Simulation summary

| formula | space group | system | theory | remark | result | measured |
|---|---|---|---|---|---|---|
| CaCu5-type LaCo$_{5}$ | P6/mmm, No. 191 | - | DFT-PBE | - | theoretical bandgap 0.0 eV | - |
| ordered Mg$_{0.75}$Zn$_{0.25}$O | Pmmm, No. 47 | - | PBE+D3 | - | theoretical smallest valence-to-conduction band gap at the same k-point 3.482 eV | - |
| FePd | R-3m | -2% biaxial strain in the (0001) plane | DFT-PBE | - | theoretical bandgap 0.0 eV | - |
| ordered CdS$_{0.4}$Se$_{0.6}$ | C2/m, No. 12 | - | DFT-PBEsol | - | cell volume per atom 21 Å3/atom | - |
| Ca1 H2 O2 | - | nanosheet, in-plane ε$_{xx}$ = ε$_{yy}$ = +3% | PET-OMat-S (machine-learned potential) | - | energy difference ΔE with respect to the unstrained lattice 7.424 meV per atom; mean normal membrane stress (tension positive) 1.665 N/m | - |
| ordered In$_{0.75}$Al$_{0.25}$N | Cm, No. 8 | - | GFN1-xTB (tight binding) | without LO-TO splitting | highest-frequency Γ mode without LO–TO splitting 464 1/cm | - |
| In1 Na1 S1 Te1 | Pmm2, No. 25 | - | PET-OMAD-S (machine-learned potential) | - | E$_{form}$ -0.5 eV atom⁻¹ | - |
| Al4 As2 P1 Sb1 | I$\bar{4}$, No. 82 | - | GW (G0W0@PBE) | - | theoretical smallest valence-to-conduction band gap at the same k-point 1.750 eV | - |
| Hf1 S2 Se6 Sn3 | P3m1, No. 156 | ε$_{biax}$ = +1.6% in the (0001) plane, all other strains zero | DFT (LDA) | - | m$_{h}$* (harmonic average over directions) 0.539 m0; energy difference ΔE with respect to the unstrained lattice 5.555 meV per atom; average in-plane stress (σ$_{xx}$ + σ$_{yy}$)/2 (tensile > 0) 2.262 GPa | - |
| Li3Ag5O4 | C2/m | - | DFT-r2SCAN | - | incompressibility 53 GPa | - |
| SiO$_{2}$ (silica) | Fd$\bar{3}$m, No. 227 | uniaxial [111] strain of +2.4%, laterally clamped | DFT-PBE | - | theoretical smallest valence-to-conduction band gap at the same k-point 5.175 eV | unstrained SiO2 (P42/mnm): optical gap = 8.75 eV (single crystal, 290 K, optical absorption threshold) |
| Cu3 Mg1 O4 | I4mm, No. 107 | - | rev-vdW-DF2 | - | DOS within ~0.2 eV of E$_{F}$ 0.392 states/eV per atom; electron spin polarization in an energy window around E$_{F}$ 12.11 %; largest local spin magnetic moment μ$_{spin}$ 0.458 μB | - |
| nevskite (bismuth monoselenide) | - | ε$_{biax}$ = -4.5% in the (0001) plane, all other strains zero | PBE+D3(BJ) | - | average in-plane stress (σ$_{xx}$ + σ$_{yy}$)/2 (tensile > 0) -6.055 GPa | - |
| Ni2 Zr1 | Fd$\bar{3}$m, No. 227 | - | r2SCAN+rVV10 | - | DOS within ~0.2 eV of E$_{F}$ 0.922 states/eV per atom | - |
| Al1 Cu1 Ni1 | F$\bar{4}$3m, No. 216 | - | DFT-PBEsol | without LO-TO splitting | highest-frequency Γ mode without LO–TO splitting 306 1/cm | - |
| ε-tantalum nitride | P$\bar{6}$2m, No. 189 | - | DFT (LDA) | - | DOS within ~0.2 eV of E$_{F}$ 0.093 states/eV per atom | - |
| Cu1 O2 Zn1 | P3m1, No. 156 | - | MACE-MPA-0 (machine-learned potential) | - | lowest optical phonon frequency at Γ (imaginary shown as negative) 67.95 1/cm | - |
| Ag1 Co1 Mn1 Sn1 | F$\bar{4}$3m, No. 216 | - | SevenNet-l3i5 (machine-learned potential) | - | E$_{form}$ 0.1 eV atom⁻¹ | - |
| Ni$_{2}$Ge (dinickel germanide) | P6$_{3}$/mmc, No. 194 | - | SevenNet-l3i5 (machine-learned potential) | - | cell volume per atom 12 Å3/atom | - |
| C (carbon) | - | nanosheet, in-plane ε$_{xx}$ = ε$_{yy}$ = -1.2% | GFN1-xTB (tight binding) | without LO-TO splitting | highest-frequency Γ mode without LO–TO splitting 1581 1/cm | - |
| CuPt-ordered In2PAs | R3m | +3% biaxial strain in the (10-10) plane | PBEsol+D3(BJ) | - | cell volume per atom 27 Å3/atom | - |
| Ag2 Mo5 | Fmmm, No. 69 | - | TPSS | - | theoretical bandgap 0.0 eV | - |
| hexagonal Rb3Sb | P63/mmc | -4.5% uniaxial strain along [1-100] | DFT-PBEsol | - | energy difference ΔE with respect to the unstrained lattice 5.427 meV per atom; tension-positive uniaxial stress -0.844 GPa | - |
| diamond cubic Si | Fd-3m | - | CHGNet 0.3.0 (machine-learned potential) | - | incompressibility 70 GPa | bulk modulus = 97.7 GPa (diamond, 0 K) |